At the LAK level, Mg$_4$NiSTe$_4$ in I$\bar{4}$ shows a calculated band gap of 0.0 eV.
At the DFT-HSE06 level, YTaO$_4$ in Cmc2$_1$ shows a calculated band gap of 5.1 eV. In experiments on YTaO4 (phase not stated), the optical gap is 5.0 eV (luminescence excitation spectrum).
According to vdW-DF-cx, Ca$_3$GeO in Imma (+2% [100] uniaxial strain, lateral dimensions fixed) (remark: doubtful: the gap is so narrow that the bands may be crossed or inverted) has a calculated band gap of 0.1 eV. When Ca3GeO (Imma) is measured, the optical gap is 0.8 eV (from a Tauc plot for a direct gap, at room temperature, by diffuse reflectance, on a pressed powder).
According to DFT-PBEsol, TiCu$_3$ in Fm$\bar{3}$m has a calculated band gap of 0.0 eV.
According to GW (G0W0@r2SCAN), C7H7NO3S in P-1 (at 2 GPa) has a calculated band gap of 4.0 eV.
According to DFT-r2SCAN, Zn$_2$SSe in R3m (external pressure of 3 GPa) has a calculated band gap of 2.2 eV.
According to HSE12, La$_6$Bi$_3$PS$_2$ in C2/m has a calculated band gap of 0.0 eV.
According to TASK, Ba$_3$SnBr$_2$ in Immm has a calculated band gap of 0.6 eV.
According to HSE03, C$_2$CuN$_2$Se$_2$ in C2/m (external pressure of 2 GPa) has a calculated band gap of 0.0 eV.
At the DFT-r2SCAN level, CuAgGeS$_3$ in Cm (biaxially strained by -0.75% in the (001) plane) shows a calculated band gap of 0.0 eV.
At the revM06 level, BaSrTl$_4$S$_4$ in P2/m shows a calculated band gap of 3.3 eV.
At the PBEsol+DMFT level, Pt$_2$CoAl$_2$ in I4/mmm (in the Ru$_2$CoAl$_2$ lattice) shows a calculated band gap of 0.0 eV.
According to r2SCAN+D3(BJ), PuNTe in P4/nmm has a calculated band gap of 0.0 eV.
At the mBEEF level, Mo$_4$CrMn$_3$ in P4/mmm (biaxially strained by +2% in the (001) plane) (remark: doubtful) shows a calculated band gap of 0.0 eV.
At the DFT-HSE06 level, Mn2GeBr6 in P-31m (P-31m order with 33% unlike pairs) shows a calculated band gap of 3.6 eV.
According to DFT-HSE06, La$_2$AuCdSi$_2$ in P$\bar{6}$m2 (in the La$_2$AuZnSi$_2$ lattice) has a calculated band gap of 0.0 eV.
According to TM, BeCdSiO4 in I-4 has a calculated band gap of 3.1 eV.
At the DFT-HSE06 level, CoAl$_2$SO$_8$ in Cmmm shows a calculated band gap of 1.7 eV.
At the vdW-DF-cx level, ilmenite NiTiO3 in R-3 shows a calculated band gap of 1.0 eV.
At the r2SCAN0 level, 2H-SnS2 in P-3m1 (+3.6% shear strain between [1-100] and [11-20]) shows a calculated band gap of 3.1 eV. Experimentally, SnS2 (P-3m1) has a band gap of 2.1 eV (n-type).
According to optPBE-vdW, LaPd$_2$Al$_2$ in P4/nmm has a calculated band gap of 0.0 eV.
According to HISS+SOC, C$_5$H$_8$Te$_3$ in C2/c (external pressure of 6 GPa) has a calculated band gap of 0.6 eV.
At the rev-vdW-DF2 level, Sn$_4$Ta$_4$TeSe$_3$ in I4mm (biaxially strained by -1% in the (001) plane) shows a calculated band gap of 0.0 eV.
According to DFT-r2SCAN, NiAs-type ScTe (biaxially strained by -1% in the (10$\bar{1}$0) plane) has a calculated band gap of 0.0 eV.